Calculated properties

When Sr2PbO4-type cadmium stannate is calculated with r²SCAN, the formation energy per atom is -1.5 eV/atom.

When titanium oxybromide in Pmmn is calculated with r²SCAN, the formation energy per atom is -2.4 eV/atom.

When D024 HfPd3 in P63/mmc (r2SCAN-optimized structure) is calculated with RPA, the formation energy per atom is -0.9 eV/atom. Experimentally, HfPd3 (P63/mmc) has a formation enthalpy of -354 kJ/mol.

When antifluorite lithium telluride is calculated with rVV10, the formation energy per atom is -1.1 eV/atom. Experiment gives it a formation enthalpy of -355.64 kJ/mol (298.15 K).